First-principles data

CuIn4AuSn4 [C2, #5]; SCAN (remark: doubtful: the k-mesh, or the interpolation on it, may be too coarse); electronic density of states near the Fermi level (within about 0.2 eV): 0.350 states/eV per atom
InGaBAs3 [P3m1, #156], same cell size and shape as InGaBP3; RPBE; electronic density of states near the Fermi level (within about 0.2 eV): 0.044 states/eV per atom
Sc2Pd3Al3 [P-4m2, #115]; r2SCAN; electronic density of states near the Fermi level (within about 0.2 eV): 0.684 states/eV per atom
W2V3C5 [I-4m2], on the lattice of W2Si3C5; PBEsol; electronic density of states near the Fermi level (within about 0.2 eV): 0.597 states/eV per atom
Hf2TaS3Se3 [P3m1, #156]; r2SCAN+rVV10; electronic density of states near the Fermi level (within about 0.2 eV): 0.277 states/eV per atom
CsCl-type ScCu; r2SCAN; electronic density of states near the Fermi level (within about 0.2 eV): 0.633 states/eV per atom; shear modulus (VRH average): 43.68 GPa; polycrystalline Young's modulus (Hill): 113.8 GPa; elastic constant C11: 142.2 GPa; elastic constant C12: 73.22 GPa; elastic constant C44: 51.15 GPa
LiDyPCl [R3m, #160]; PBE+D3(BJ); electronic density of states near the Fermi level (within about 0.2 eV): 1.214 states/eV per atom; average v_F: 0.614 10⁵ m/s; near-E_F spin polarization: -98.87 %; largest on-site spin moment: 4.713 μ_B
TaNiSi [F-43m, #216]; PBE; electronic density of states near the Fermi level (within about 0.2 eV): 0.714 states/eV per atom; average v_F: 3.888 10⁵ m/s
Mn3Ga [Pm-3n, #223]; r2SCAN; electronic density of states near the Fermi level (within about 0.2 eV): 0.426 states/eV per atom; near-E_F spin polarization: -12.22 %; largest on-site spin moment: 3.763 μ_B; vs observed: Mn3Ga (I4/mmm): ordered moment = 3 μB (powder, for Mn, neutron diffraction)
Cr2HfTiN4 [P2/m], +3.6% shear strain between [100] and [010]; WC; electronic density of states near the Fermi level (within about 0.2 eV): 0.256 states/eV per atom; near-E_F spin polarization: -67.52 %; largest on-site spin moment: 2.177 μ_B
TiVSi4 [Amm2, #38]; PBEsol; electronic density of states near the Fermi level (within about 0.2 eV): 0.506 states/eV per atom
NiSnAs2 [R3m, #160]; r2SCAN; electronic density of states near the Fermi level (within about 0.2 eV): 0.618 states/eV per atom; average v_F: 5.268 10⁵ m/s
fcc nickel, (001)-plane biaxial strain: -1.5%; r2SCAN; electronic density of states near the Fermi level (within about 0.2 eV): 1.312 states/eV per atom; average v_F: 3.356 10⁵ m/s; near-E_F spin polarization: -77.74 %; largest on-site spin moment: 0.733 μ_B; vs observed: unstrained Ni (Fm-3m): ordered moment = 0.6 μB (for Ni, reduced to saturation at 0 K)
Cu2TlSe2 [I4/mmm, #139]; r2SCAN; electronic density of states near the Fermi level (within about 0.2 eV): 0.451 states/eV per atom
VGe2Bi [R3m, #160]; r2SCAN+rVV10; electronic density of states near the Fermi level (within about 0.2 eV): 0.334 states/eV per atom; average v_F: 4.919 10⁵ m/s; near-E_F spin polarization: -53.24 %; largest on-site spin moment: 1.757 μ_B
AgCu2Pb [F-43m, #216], same cell size and shape as AgCu2Sn; LDA; electronic density of states near the Fermi level (within about 0.2 eV): 0.192 states/eV per atom; average v_F: 12.50 10⁵ m/s